Mo2SSe2Te5W2 [Cm], biaxially strained by +2.4% in the (100) plane
functional: r2SCAN+rVV10
atomic volume: 24.3 A^3/atom

AlFeLa2O6 [Fm-3m], at 2.5 GPa
functional: r2SCAN
largest atomic spin magnetic moment: 3.896 μB

C15 ZrZn2 [Fd-3m]
functional: PBEsol
lattice constant a: 7.266 angstrom
D_calc: 7.687 g/cm³
nearest-neighbor distance averaged over all atoms: 2.717 angstrom
distance from zirconium to the closest atom in its first coordination shell: 3.012 angstrom
longest Zr bond length in the first coordination shell: 3.146 angstrom
experiment: a = 7.39 Å (cubic), density 7.16 g/cm³ (cubic)

α-SiZr, biaxially strained by -1.6% in the (001) plane
functional: PBEsol
DOS near E_F (about ±0.2 eV): 0.267 states/eV per atom
total energy per atom referenced to zero strain: 9.493 meV atom⁻¹
average of the two in-plane principal stresses (tension taken as positive): -5.603 GPa

MoSSe [P-3m1], uniaxial strain ε = +4.5% along [0001]
functional: GFN1-xTB (tight binding)
remark: doubtful: it relaxed to a cell whose proportions differ from the given one's by over 8%
total energy per atom referenced to zero strain: 6.492 meV atom⁻¹
longitudinal stress in uniaxial tension (+) or compression (−): 2.084 GPa

InNaS2 [R-3m], biaxially strained by +1.2% in the (0001) plane
functional: PBE
lattice constant a: 3.896 angstrom
unit-cell parameter c: 19.95 angstrom
D_calc: 3.835 g/cm³
nearest-neighbor distance averaged over all atoms: 2.741 angstrom
distance from indium to the closest atom in its first coordination shell: 2.679 angstrom
longest In bond length in the first coordination shell: 2.679 angstrom
experiment: unstrained InNaS2 (R-3m): a = 3.803, c = 19.89 Å (powder, X-ray diffraction)

HgNPSn [P-6m2]
functional: rev-vdW-DF2
DOS near E_F (about ±0.2 eV): 0.720 states/eV per atom
average Fermi velocity: 3.583 10⁵ m/s

CoIr2NiSi4 [Pm], -1.5% biaxial strain in the (001) plane, other dimensions held
functional: PBE
DOS near E_F (about ±0.2 eV): 0.300 states/eV per atom
total energy per atom referenced to zero strain: 9.176 meV atom⁻¹
average of the two in-plane principal stresses (tension taken as positive): -7.321 GPa

Nd2O4Pd [I4/mmm]
functional: PBE
atomic volume: 14.4 A^3/atom

B5In3N8 [Pmm2], at 1 GPa
functional: LDA
DOS near E_F (about ±0.4 eV): 0.225 states/eV per atom

O9TlW3 [P6mm], biaxially strained by -2.4% in the (10-10) plane
functional: PBEsol
theoretical E_gap: 0.00 eV

Br2Co, isolated sheet
functional: PBEsol
net spin moment: 1.00 Bohr magnetons per atom